Crystal	Symmetry	System	Method	Remark	Computed smallest valence-to-conduction band gap at the same k-point [eV]	experimental value
GaAl$_{6}$As$_{7}$	R3m	-	DFT (r2SCAN)	-	1.635	-
cassiterite (SnO$_{2}$)	-	-	PW91	doubtful: the gap is so narrow that the bands may be crossed or inverted	0.078	band gap = 3.3 eV (powder, diffuse-reflectance absorption edge)
WMoO6	-	sheet	hybrid DFT (HSE06)	-	1.889	-
In$_{4}$AlGa$_{3}$P$_{6}$As$_{2}$	Pm	-0.8% biaxial strain in the (001) plane	HSE06@PBE	-	0.856	-
Bi$_{2}$Te$_{3}$	-	two-dimensional crystal, +3% uniaxial strain along a shortest lattice vector	PW91	-	1.087	-
Sn$_{2}$SSe$_{3}$	-	two-dimensional crystal	DFT (PBE)	-	0.943	-
ScSbSeTe$_{2}$	-	two-dimensional crystal	DFT (LDA)	-	1.107	-
ScGaO$_{3}$	P6$_{3}$/mmc	-	PBEsol0	-	5.165	-
GeSiO$_{4}$	F$\bar{4}$3m	-	HSE06@PBE	-	6.000	-
LaAsO$_{4}$	I4$_{1}$/amd	-	DFT (r2SCAN)	-	4.878	-
cubic K$_{3}$Sb	-	-	HSE06@PBE	-	1.813	band gap = 1.4 eV (cubic, p-type)
Sc$_{2}$InN$_{3}$	P$\bar{3}$m1	+3% biaxial strain in the (0001) plane, other dimensions held	GW (G0W0 from PBE)	-	3.260	-
Pb$_{2}$SeTe	P4mm	+1% uniaxial strain along [001]	GLLB-SC	-	1.161	unstrained PbSe0.5Te0.5 (alloy, Fm-3m): band gap = 0.3 eV (300 K, optical gap)
GaSe	-	two-dimensional crystal	hybrid DFT (HSE06)	-	3.225	-
SbP$_{4}$TaO$_{10}$	Pc	-	HSE06+D3(BJ)	-	2.704	-
InGaN$_{2}$	P3m1	+1.2% shear strain between [0001] and [1-100]	HSE06@PBE	-	1.340	In0.5Ga0.5N (alloy, wurtzite, P63mc): band gap = 1.75 eV (film, 295 K, optical absorption)
BaSrGa$_{4}$Te$_{8}$	C2	-	r2SCAN+D3(BJ)	-	0.858	-
PbZn$_{5}$S$_{6}$	P3m1	-	LDA (VWN)	-	1.086	-
Hf$_{3}$ZrO$_{8}$	P1	+1% biaxial strain in the (001) plane	optB88-vdW	-	4.399	-
Li2TiSiO5	P4/nmm	+1.5% biaxial strain in the (001) plane	DFT (PBEsol)	-	3.606	-
InAlO$_{3}$	Imma	on the lattice of LaAlO3	DFT (PBEsol)	-	1.207	-
Li$_{6}$NBr$_{3}$	Fm$\bar{3}$m	at 16 GPa	HSE06@PBE	-	3.625	-
MgCdSiGeO6	R3	+0.75% biaxial strain in the (0001) plane	revPBE	-	2.851	-
BiTeCl	-	two-dimensional crystal	DFT (PBE)	-	1.875	-
LiNbO3-type TiFeO$_{3}$	-	-	DFT (PBE)	doubtful: the gap is so narrow that the bands may be crossed or inverted	0.211	-
CSi$_{5}$N$_{8}$	F$\bar{4}$3m	-	rSCAN	-	2.282	-
Sc2GaAlO6	R3	-3% biaxial strain in the (0001) plane	HSEsol	-	6.437	-
Ga$_{2}$AlP$_{3}$	Cc	+2.25% uniaxial strain along [001]	HSE06@PBE	-	2.741	-
CdGaS2Cl	P2/m	-	PBE0@PBE	-	2.191	-
hexagonal ZnS	-	-	GW (G0W0 from PBE)	-	3.405	band gap = 3.91 eV (2H, 2 K, gap at Gamma)
Sc2InGaO6	R3	-2.25% biaxial strain in the (0001) plane	DFT (LDA)	-	4.003	-
Al$_{4}$PAs$_{3}$	Cm	-2.25% biaxial strain in the (001) plane	GW (G0W0 from PBE)	-	2.517	-